First-principles data

We ran MACE-MPA-0 (machine-learned potential) on InGaZnO4 (R3m) and found that its volume is 12.2 Å³/atom.
When the (001) surface of HfZr2N3 (I4/mmm) (13.7 Å film) is calculated with PBE, the surface formation energy is 1.50 J/m².
We ran PBEsol on the (110) VN surface (#216) (film thickness 7.7 Å) and found that its E_vac − E_F is 4.50 eV. Experimentally, VN (Fm-3m) has a work function of 2.75 eV (thermionic emission).
When the (010) surface of beta-FeB (Pnma) (8.8 Å film) is calculated with r2SCAN, the near-Fermi-level density of states (DOS, window half-width ≈ 0.2 eV) is 0.533 states/eV per atom, the spin polarization around the Fermi energy is -46.85 % and the maximum site-projected spin moment is 2.197 μB.
We ran r2SCAN on Sn2SiGeO8 (#47) (remark: doubtful: the cell and its end members may not have kept one structure) and found that its E_mix (ref. SnGeO4 and SnSiO4, both Pmmm) is -2.568 meV per atom.
When the (11-20) surface of CdMgTe2 (P3m1) (4.6 Å film) is calculated with r2SCAN, the computed smallest direct gap is 3.066 eV.
We ran PBE on a neutral Sc antisite on the Al site (site 1 of 2) in ScInAl2N4 (#10) (32 atoms per supercell, pure elements as reference) and found that its formation enthalpy is -1.32 eV.
We ran PET-OMat-S (machine-learned potential) on a neutral vacant Hf site in ordered Hf0.5Zr0.5N (#164) (32 atoms per supercell, pure elements as reference) and found that its formation enthalpy is 3.93 eV.
When a neutral Mg antisite on the Zn site in ordered Mg0.5Zn0.5Se (#160) (28 atoms per supercell, pure elements as reference) is calculated with PET-OMat-S (machine-learned potential), the formation enthalpy is -1.12 eV.
When a (10-10) film of Pd3PtTe4 (about 7 Å thick) is calculated with r2SCAN+D3(BJ)-ATM, the near-Fermi-level density of states (DOS, window half-width ≈ 0.2 eV) is 0.463 states/eV per atom.
When a neutral F vacancy in perovskite KNiF3 (Pm-3m) (40-atom cell, from the pure elements) is calculated with PBE (remark: doubtful: the cell isn't fully relaxed), the formation enthalpy is 4.49 eV.
When Nb substituting for Zr (site 2 of 2) in HfZr3O8 (Pmm2) (1 in 6) is calculated with PBEsol, the substitution energy is 3.34 eV.
We ran CHGNet 0.3.0 (machine-learned potential) on the (110) surface of TiTaRuCo (P4mm) (6.4 Å film) and found that its surface formation energy is 1.24 J/m².
When AlBNP (#187) is calculated with LDA, the volume is 14.0 Å³/atom.
When a sheet of epsilon-MoO3 (1-layer slab) is calculated with PBEsol, the conduction band minimum below the vacuum level is 6.85 eV. Experimentally, MoO3 (Pnma) has an electron affinity of 6.4 eV.
When the (010) surface of HfWO4 (Cmmm) (10.5 Å film) is calculated with r2SCAN, the near-Fermi-level density of states (DOS, window half-width ≈ 0.2 eV) is 0.622 states/eV per atom.
We ran PBE+D2 on the (100) surface of NaNO2 (Imm2) (3.5 Å film) and found that its computed smallest direct gap is 2.983 eV. In experiments on bulk NaNO2 (Imm2), the optical gap is 3.22 eV (77 K, optical absorption onset).
We ran PW91 on Hf3ZrSn4S16 (#10) (remark: doubtful: it includes the strain energy of another functional's geometry) and found that its formation enthalpy is -1.06 eV/atom.
When the (0001) 4H-Ge surface (19.7 Å thick hydrogen-passivated film) is calculated with PBEsol+D3(BJ)+SOC, the E_vac − E_F is 4.16 eV.
We ran PET-OMat-S (machine-learned potential) on ordered Hf0.25Zr0.75Mn2 (#156) and found that its bulk modulus K is 143 GPa.
When a sheet of InS is calculated with r2SCAN, the lattice parameter along the a axis is 3.880 Å and the thickness d from the bottommost to the topmost atom is 5.140 Å.
We ran PBE+D3(BJ) on a sheet of InGaSeTe (#160) (number of layers: 2) and found that its mean nearest-neighbor separation is 2.635 Å, its thickness d from the bottommost to the topmost atom is 13.54 Å and its average interlayer spacing is 8.304 Å.
When a sheet of WSTe (#160) (1-layer slab) is calculated with PET-OMat-S+D3(BJ) (machine-learned potential), the formation enthalpy is -0.34 eV/atom.
When a neutral Al antisite on the Ga site (site 3 of 3) in ordered Ga0.75Al0.25P (#156) (32 atoms per supercell, pure elements as reference) is calculated with PBEsol, the formation enthalpy is -0.34 eV.
When a sheet of HfSSe (#156) (number of layers: 2) is calculated with PBEsol, the conduction band minimum below the vacuum level is 5.12 eV.
We ran PBEsol on the (11-20) AuAsTe2 surface (#156) (film thickness 4.7 Å) and found that its mean nearest-neighbor separation is 2.618 Å, its slab thickness d between the centres of the outermost atoms is 2.814 Å and its minimum nearest-neighbour distance is 2.599 Å.
We ran MACE-MPA-0 (machine-learned potential) on NiAgCu2 (#164) and found that its formation enthalpy is 0.14 eV/atom.
When the (001) Au3Cd2 surface (#12) (film thickness 14.2 Å) is calculated with PBEsol, the E_vac − E_F is 4.48 eV.
We ran r2SCAN on the (110) surface of Hf2PtCu (P4/mmm) (7.0 Å film) and found that its near-Fermi-level density of states (DOS, window half-width ≈ 0.2 eV) is 0.890 states/eV per atom.
We ran r2SCAN on a neutral vacant O site in CdO (#136) (O-rich environment, 32 atoms per supercell) and found that its formation enthalpy is 2.66 eV.
We ran r2SCAN on a neutral vacant Si site (next to 4 C) in Si5C3 (#1) (32-atom supercell) and found that its mean outward relaxation of the nearest neighbours around the defect is 0.419 Å and its greatest distance moved by any host atom is 0.883 Å.
We ran PBE on the (11-20) surface of CuPt-ordered In2PAs (R3m) (8.5 Å film) and found that its conduction band minimum below the vacuum level is 3.75 eV.